First-principles data

Ta₃Se₂ (Aem2), lattice parameters set to Ta₃S₂ values by PBE -> D(E) averaged from about 0.4 eV below to about 0.4 eV above EF 0.183 states/eV per atom
hexagonal-diamond Ge (P63/mmc), -0.5% uniaxial strain along [11-20] by Tersoff (force field) -> mean atomic volume 22.6 A^3/atom [observed: unstrained Ge (Fd-3m): volume = 22.64 Å³/atom (298 K, diffraction)]
α-cristobalite silicon(IV) oxide, applied [001]–[100] shear of +6.75% by LDA -> E(ε) − E(0) 13.28 meV per atom, shear stress 4.189 GPa
wurtzite indium monophosphide by WC -> calculated lowest direct band-gap energy E_dir 0.613 eV [observed: InP (P63mc): band gap = 1.42 eV (nanostructure, 300 K, photoluminescence)]
rock-salt zinc monoxide (Fm3̄m) by PBE -> total (electronic + ionic) dielectric constant 30.3 [observed: ZnO (P63mc): static permittivity = 9 (300 K, bulk)]
Al₁₂CuAgIr₂ (P3m1), external pressure of 15 GPa by vdW-DF-C09 -> D(E) averaged from about 0.4 eV below to about 0.4 eV above EF 0.321 states/eV per atom
AsF5 (I4/m) by rev-vdW-DF2 -> lattice constant c 3.875 angstrom, density 3.507 g/cc, longest F–neighbour distance in the first coordination sphere 1.938 angstrom
EuNi2Ge2 (I4/mmm), -1% uniaxial strain along [110] by SevenNet-l3i5 (machine-learned potential) -> E(ε) − E(0) 0.385 meV per atom, uniaxial stress (tension positive) -0.728 GPa
GaAl₃Sc₂N₆ (P4mm) by SevenNet-0 (machine-learned potential) -> arithmetic mean of the Voigt and Reuss shear moduli 143.5 GPa, isotropic Young's modulus in the Voigt–Reuss–Hill (VRH) scheme 356.1 GPa, C11 450.0 GPa, C12 112.2 GPa, C13 141.5 GPa, C33 371.7 GPa
Sn₂ZnCdO₆ (R3) by PBE -> lowest Γ-point phonon frequency excluding acoustic modes (imaginary reported as negative) 99.00 cm-1
BiCuO₃ (R3̄c), external pressure of 6 GPa by PBE+D3 (remark: doubtful) -> D(E) averaged from about 0.2 eV below to about 0.2 eV above EF 0.345 states/eV per atom
Ni₅PtSi₃ (Amm2), (001)-plane biaxial strain: +2.4% by PET-OMat-S (machine-learned potential) (remark: doubtful: it relaxed to a cell whose proportions differ from the given one's by over 8%) -> E(ε) − E(0) 9.132 meV per atom, half-trace of the in-plane stress tensor (compression negative) 4.881 GPa
CdSn3O4 (P4mm) by rev-vdW-DF2 -> calculated E_gap 0.44 eV
face-centered cubic aluminium by PBEsol -> C44 39.19 GPa, ν (Hill average) 0.314, polycrystalline longitudinal elastic wave velocity vl 6.827 km s⁻¹, shear sound speed (polycrystalline) 3.552 km s⁻¹, θD from elastic constants 468.0 K [observed: C44 = 29 GPa (fcc, single crystal), Poisson's ratio = 0.35 (polycrystal, 295 K), longitudinal speed of sound = 6.42 km/s (approximate), transverse speed of sound = 3040 m/s (298 K, rolled), Debye temperature = 398 K (calorimetric, fitted to heat capacity curve)]
Mg4S2SeTe (P3m1) by PBE -> bulk modulus K 45 GPa
SnHfGe₂O₈ (Cmm2) by PBEsol -> electron band mass 0.27 m₀